1. CdI2-type PtSe2, (0001) biaxial strain, ε_∥ = +2.4%, ε_⊥ = 0: r2SCAN meta-GGA calculated energy band gap 0.0 eV; vs lab value: PtSe2 (1T, P-3m1): band gap = 0.62 eV (film, bilayer, scanning tunneling spectroscopy)
2. LiLuO2 (space group I4_1/amd): DFT (PBEsol) (remark: without LO-TO splitting) highest Γ-point phonon frequency 523 1/cm
3. InSnBr3 (space group Pnma): DFT (PBE) hole eff. mass (directional harmonic avg.) 0.730 mₑ
4. PbCdSSe (space group Pmm2): PET-OMat-S (machine-learned potential) (remark: without LO-TO splitting) highest Γ-point phonon frequency 233 1/cm
5. Al: PET-OMAD-S (machine-learned potential) G_VRH 37.25 GPa, Hill Young's modulus E_H 96.99 GPa, elastic tensor component C11 122.0 GPa, elastic tensor component C12 61.32 GPa, elastic tensor component C44 42.71 GPa, ν (Hill average) 0.302; vs lab value: shear modulus = 25 GPa (fcc, 298 K), Young's modulus = 69 GPa (wire), C11 = 108 GPa (fcc, single crystal, 298 K), C12 = 61.3 GPa (cubic, single crystal, 298 K), C44 = 28.34 GPa (single crystal, 298 K), Poisson's ratio = 0.34
6. TiNbN2 (space group I4_1/amd): LAK (remark: doubtful: it includes the strain energy of another functional's geometry) formation energy -1.4 eV atom⁻¹
7. hexagonal La2O3 (space group P-3m1): WC (remark: doubtful) effective mass of electrons 1.36 mₑ
8. Mg5Hg3S4Se4 (space group R3m), +3% biaxial strain in the (0001) plane: PET-OMAD-S (machine-learned potential) E_strain 11.69 meV atom⁻¹, ⟨σ_∥⟩ (tension positive) 2.425 GPa
9. Pb4Mg2Se4TeS (space group Amm2): DFT (PBEsol) effective mass of electrons 0.17 mₑ
10. Mn3Sn (space group P6_3/mmc), ε_biax = -0.5% in the (0001) plane: DFT (PBEsol) unit-cell edge length a 5.340 angstrom, unit cell dimension c 4.260 angstrom, crystallographic density D_x 8.948 g/cm³, average nearest-neighbor distance ⟨d_NN⟩ 2.487 angstrom, minimum distance from Mn to its nearest neighbors 2.425 angstrom, distance from manganese to the furthest atom in its first coordination sphere 2.915 angstrom
11. half-Heusler TiCoSb (space group F-43m), -1.2% uniaxial strain along [110]: r2SCAN meta-GGA E_strain 1.566 meV atom⁻¹, σ_uniaxial (tensile > 0) -2.501 GPa
12. Co2GeSi (space group P21), -2.4% biaxial strain in the (100) plane, other dimensions held: r2SCAN meta-GGA calculated energy band gap 0.0 eV
13. PbSiAs2 (space group R3m): DFT-LDA formation energy 0.1 eV atom⁻¹
14. NiRu (space group R-3m), ε_biax = +3.6% in the (0001) plane: CHGNet 0.3.0 (machine-learned potential) E_strain 33.37 meV atom⁻¹, ⟨σ_∥⟩ (tension positive) 11.11 GPa
15. CrMnO4 (space group P2_1/m), -1.6% strain applied along the [001] axis: DFT (PBEsol) distance from oxygen to the furthest atom in its first coordination sphere 1.920 angstrom, mean transverse normal strain 0.687 %
16. NaBaZrBiO6 (space group P4/nmm): MACE-MPA-0+D3(BJ) (machine-learned potential) formation energy -2.4 eV atom⁻¹
17. La2Pd3IrGe4 (space group P4mm): PET-MAD-S 1.6 (machine-learned potential) V/N 19 Å3/atom
18. ε-Hf3N2, ε_biax = +2% in the (0001) plane: DFT-LDA near-Fermi-level density of states (DOS, window half-width ≈ 0.2 eV) 0.377 states/eV per atom, E_strain 14.12 meV atom⁻¹, ⟨σ_∥⟩ (tension positive) 8.286 GPa
19. Ba3HfSn2O9 (space group P4/mmm): SevenNet-l3i5 (machine-learned potential) min. optical phonon freq. at Γ (imag. as negative) 71.16 1/cm
20. CdSnSbBi (space group R3m): PET-OMAD-S (machine-learned potential) bulk modulus B_0 37 GPa
21. NiZrP2 (space group P4/nmm): DFT (PBE) V/N 15 Å3/atom
22. Zn4S3Se (space group Pm): DFT (PBEsol) (remark: without LO-TO splitting) highest Γ-point phonon frequency 333 1/cm
23. Ga7AlAs8 (space group Cm), +2% biaxial strain in the (100) plane, other dimensions held: DFT (PBE) ⟨σ_∥⟩ (tension positive) 2.791 GPa
24. InGaPAs (space group R3m): DFT (PBEsol) crystallographic density D_x 5.019 g/cm³, average nearest-neighbor distance ⟨d_NN⟩ 2.427 angstrom, unit-cell edge length a 4.080 angstrom, unit cell dimension c 19.99 angstrom, average nearest-neighbor distance at the 4-coordinate Ga site 2.451 angstrom